First-principles data

[DFT-PBEsol] orthorhombic intermetallic Ru3Ir [Pmm2] (remark: doubtful): average Fermi velocity = 5.453 10⁵ m/s
[revPBE] orthorhombic Mg2CdZn3O6 (magnesium cadmium zinc oxide) [Pmmm], +1.6% (001) biaxial strain: calculated lowest direct bandgap = 1.507 eV
[PET-MAD-S 1.6 (machine-learned potential)] monoclinic antimonic oxide (Sb2O5) [P2_1/c], +1.6% (100) biaxial strain: strain energy Es = 5.905 meV atom⁻¹, ⟨σ∥⟩ (tension positive) = 5.082 GPa
[DFT-PBE] nickelous oxide (NiO), 2D sheet, biaxial strain ε∥ = -1%: work function = 4.81 eV
[PET-MAD-S 1.6 (machine-learned potential)] rhombohedral HfNb3N4 (hafnium niobium nitride) [R-3m]: VRH shear modulus G = 89.70 GPa, Hill-averaged Young's modulus = 239.9 GPa, c11 = 365.1 GPa, c12 = 153.9 GPa, c13 = 216.6 GPa, c33 = 311.7 GPa
[PBE+D3(BJ)] trigonal ordered Hf0.5Zr0.5S2 [P-3m1], +1.6% (0001) biaxial strain: volume per atom = 22.2 A^3/atom
[DFT-PBEsol] tetragonal intermetallic IrCu2Al3 [P4/mmm]: volume per atom = 13.1 A^3/atom
[DFT-PBE] TaNbMo2Co12 [P-6m2], +1% biaxial strain in the (0001) plane: volume per atom = 11.9 A^3/atom
[DFT-r2SCAN] monoclinic LuTa3O9 (lutetium tantalum oxide) [P2_1/m], -1.5% (100) biaxial strain: lattice parameter a = 5.259 angstrom, unit-cell parameter b = 7.310 angstrom, length of lattice vector c = 8.106 angstrom, density ρ = 9.193 g cm⁻³, mean nearest-neighbor separation = 1.954 angstrom, d_min(Lu–first shell) = 2.284 angstrom
[MACE-MPA-0 (machine-learned potential)] MAX-phase Nb2CGa (remark: without LO-TO splitting): highest optical phonon frequency at Γ = 509 cm⁻¹
[optB86b-vdW] tetragonal YScBN3 [I4mm]: DOS within ~0.2 eV of EF = 0.041 states/eV per atom
[SevenNet-l3i5 (machine-learned potential)] Cd2SeTe [P3m1], +2.25% biaxial strain in the (0001) plane, other dimensions held: min. optical phonon freq. at Γ (imag. as negative) = 32.94 cm⁻¹
[DFT-r2SCAN] Sn3Si3C2Ge4 [Pmm2], +1% biaxial strain in the (100) plane: volume per atom = 20.3 A^3/atom
[PET-OMAD-S (machine-learned potential)] HfTaC2 [Cm]: heat of formation = -0.90 eV per atom
[MACE-MPA-0 (machine-learned potential)] tetragonal VZr2CN2 [I4mm]: min. optical phonon freq. at Γ (imag. as negative) = 68.24 cm⁻¹
[DFT-r2SCAN] CdCl2-type cobaltous chloride: calculated Eg = 1.46 eV; vs lab value: optical gap 3.35 eV (single crystal, charge-transfer absorption edge)
[rev-vdW-DF2] WMoS2Te2 [P-6m2], +0.8% biaxial strain in the (10-10) plane: volume per atom = 21.8 A^3/atom
[GFN1-xTB (tight binding)] AgI [Fm-3m], +1.6% biaxial strain in the (001) plane, other dimensions held: strain energy Es = 6.040 meV atom⁻¹, ⟨σ∥⟩ (tension positive) = 2.003 GPa
[WC] ScInN2 [P4/mmm] (remark: doubtful: it includes the strain energy of another functional's geometry): ΔE relative to the Cm configuration = 17.34 meV atom⁻¹
[PET-OMat-S (machine-learned potential)] monoclinic PbSi5N8 [Pm]: heat of formation = -0.65 eV per atom
[DFT-PBEsol] monoclinic Sc5AlIn2N8 (scandium aluminum indium nitride) [P2], -0.75% (001) biaxial strain: lattice parameter a = 5.449 angstrom, unit-cell parameter b = 6.258 angstrom, length of lattice vector c = 5.506 angstrom, density ρ = 5.559 g cm⁻³, mean nearest-neighbor separation = 2.169 angstrom, d_min(In–first shell) = 2.259 angstrom
[MACE-MPA-0 (machine-learned potential)] spinel cadmium aluminum oxide [Fd-3m], -0.8% uniaxial deformation along [001]: volume per atom = 10.8 A^3/atom
[DFT-r2SCAN] B2 YZn: volume per atom = 22.6 A^3/atom; vs lab value: volume 22.90 Å³/atom (diffraction)
[DFT-HSE06] hexagonal K2Zn3N2Te [P6/mmm], pressure: 1.5 GPa: calculated Eg = 1.90 eV